Simulation summary

- RbAuH₂I₄ (space group I222): vdW-DF3-opt2 wavenumber of the lowest-lying optical phonon at the Brillouin zone centre (negative if imaginary) -26.48 1/cm
- CuIn4 (space group Pm-3m): DFT-LDA (remark: doubtful) density of states within about 0.2 eV of the Fermi energy 0.376 states/eV per atom
- BaMg3Te4 (space group P63/mmc): GGA-PBEsol computed band gap 0.8 eV
- Ag2ZnSnS4 (space group I-42m), +1.5% biaxial strain in the (001) plane, other dimensions held: BEEF-vdW wavenumber of the lowest-lying optical phonon at the Brillouin zone centre (negative if imaginary) 43.24 1/cm
- MgLuZn (space group P6̄2m): AM05 density of states within about 0.2 eV of the Fermi energy 0.649 states/eV per atom
- TiNiSb (space group P4/nmm): SevenNet-l3i5 (machine-learned potential) average volume per atom 17 Å^3/atom [measured: TiNiSb (F-43m): volume = 16.92 Å³/atom (diffraction)]
- TaRuN₂ (space group Pmm2): HISS+SOC density of states within about 0.2 eV of the Fermi energy 0.194 states/eV per atom, mean Fermi speed 5.393 10⁵ m/s
- Ba2CaMgZn2Se6 (space group C2/m): r²SCAN unit-cell edge length a 14.10 Å, b 4.191 Å, cell parameter along the c axis 10.78 Å, density 4.920 g/cm3, average distance from each atom to its closest neighbor 2.663 Å, conventional unit-cell parameter β 91.56 deg